With r2SCAN, we obtain for HfRhGe (P-62m) (biaxial ε∥ = -3%, (0001) plane) an a of 6.372 Å, a unit cell dimension c of 4.038 Å, a volumetric mass density of 12.42 g/cm³, a nearest-neighbor distance averaged over all atoms of 2.561 Å, a shortest Rh–neighbor distance in the first coordination shell of 2.448 Å and a longest Rh bond length in the first coordination shell of 3.129 Å. Measurements on unstrained HfRhGe (P-62m) find a = 6.591, c = 3.882 Å (X-ray powder diffraction).